Compound  Space group  Case  Functional  Remark  Average volume per atom [Å3/atom]  experiment
orthorhombic zinc germanium nitride  Pna21, No. 33  (001)-plane biaxial strain: +1%  DFT (PBE)  -  11.9  unstrained ZnGeN2 (Pna21): volume = 11.40 Å³/atom (diffraction)
cubic LiPd2Sn  Fm-3m, No. 225  -  rev-vdW-DF2  -  16.3  volume = 15.36 Å³/atom (diffraction)
tetragonal CsRbH2  P4/mmm, No. 123  -  vdW-DF-C09  -  24.2  -
hexagonal BiNbC2  P63mc, No. 186  -  r2SCAN+D3(BJ)  -  19.1  -
antiferrodistortive strontium titanate  -  -  vdW-DF  -  12.6  volume = 11.84 Å³/atom (diffraction)
monoclinic In3Cu5O4  Cm, No. 8  at p = 5 GPa  DFT (PBE)  -  15.4  -
tetragonal SrY2Si2  P4mm, No. 99  uniaxial strain ε = -1% along [001]  SevenNet-0 (machine-learned potential)  doubtful: it relaxed to a cell whose proportions differ from the given one's by over 8%  36.0  -
Si5C4Ge  I-4  -0.5% biaxial strain in the (001) plane  DFT (PBE)  -  12.1  -
rhombohedral SrAl2ZrO6  R32, No. 155  -  rigid-ion Morse (force field)  -  10.4  -
cubic Ge3N4 (germanium nitride)  I-43d, No. 220  -  MACE-MPA-0 (machine-learned potential)  -  11.8  -
trigonal Au5Pd3Sn8  P-3m1, No. 164  (0001)-plane biaxial strain: +0.75%  r2SCAN meta-GGA  -  21.9  -
CrB-type calcium monosilicide  -  uniaxial strain ε = -3% along [010]  DFT (PBEsol)  -  22.6  unstrained CaSi (Cmcm): volume = 24.22 Å³/atom (diffraction)